Simulation summary

In experiments on PbS0.5Se0.5 (alloy, Fm-3m), the band gap is 0.33 eV (300 K). When Pb2SeS (space group R-3m, #166) is calculated with r2SCAN+rVV10, the calculated band gap Eg is 0.6 eV.
When InYS2 (space group R-3m, #166) is calculated with DD-r2SCANH with spin-orbit coupling, the calculated band gap Eg is 1.8 eV.
When Ti5ThMg4O16 (space group Cm, #8) is calculated with r2SCANh, the calculated band gap Eg is 3.2 eV.
We ran DFT-r2SCAN on FeTaAs (space group Pnma, #62) and found that its calculated band gap Eg is 0.0 eV.
We ran r2SCAN+rVV10 on InAsTe3 (space group P3m1, #156) and found that its calculated band gap Eg is 0.0 eV.
We ran DFT-r2SCAN on ReU2 (space group C2/m, #12) and found that its calculated band gap Eg is 0.0 eV.
We ran DFT-r2SCAN on TiSiO4 (space group I41/amd) (no spin) and found that its calculated band gap Eg is 3.1 eV.
When BiGeTe3 (space group P-31m) is calculated with DFT-HSE06, the calculated band gap Eg is 1.1 eV.
When MoSc2O6 (space group P42/mnm, #136) is calculated with r2SCANh, the calculated band gap Eg is 2.9 eV.
When MnAl15Sn8O32 (space group P1) is calculated with DFT-HSE06, the calculated band gap Eg is 2.5 eV.
We ran DFT-HSE06 on SbAsSe3 (space group Pnma, #62) and found that its calculated band gap Eg is 1.6 eV.
In the lab, GaP (F-43m) shows a band gap of 2.25 eV (p-type). We ran DD-r2SCANH with spin-orbit coupling on GaP and found that its calculated band gap Eg is 2.3 eV.